Simulation summary

SevenNet-l3i5 (machine-learned potential) gives SrHOCl (space group P63mc) a volume per atom of 19 Å³ per atom. DFT-HSE06 predicts that Pt4Cd3Al (space group I4/mmm) has a volume per atom of 16 Å³ per atom. DFT-PBEsol predicts that Mg4Rh2CoAu (space group R-3m) has a volume per atom of 15 Å³ per atom. CHGNet 0.3.0 (machine-learned potential) gives ZrTi4Ir (space group C2/m) (+0.75% biaxial strain in the (001) plane) a volume per atom of 18 Å³ per atom. MACE-MPA-0 (machine-learned potential) predicts that γ-Si3N4 (space group Fd-3m) (+1.5% biaxial strain in the (111) plane) has a volume per atom of 9 Å³ per atom. In the lab, unstrained Si3N4 (P63/m) shows a volume of 10.39 Å³/atom (200 K, diffraction). DFT-PBEsol gives CaCuCl6 (space group R-3) a volume per atom of 22 Å³ per atom. DFT-r2SCAN predicts that V8Ga4BC3 (space group R3m) (+0.8% biaxial strain in the (0001) plane) has a volume per atom of 12 Å³ per atom. HSE06+D3 gives MgSn2O3 (space group C2/m) (-3% biaxial strain in the (001) plane) a volume per atom of 16 Å³ per atom. DFT-r2SCAN predicts that FeCo7 (space group Pmmm) has a volume per atom of 11 Å³ per atom. DFT-r2SCAN gives Ba2LaIrO6 (space group C2/m) a volume per atom of 16 Å³ per atom. SevenNet-0 (machine-learned potential) predicts that CaMg2Ag4 (space group I4/mmm) has a volume per atom of 21 Å³ per atom. DFT-r2SCAN gives FeRhIr4 (space group Amm2) a volume per atom of 14 Å³ per atom.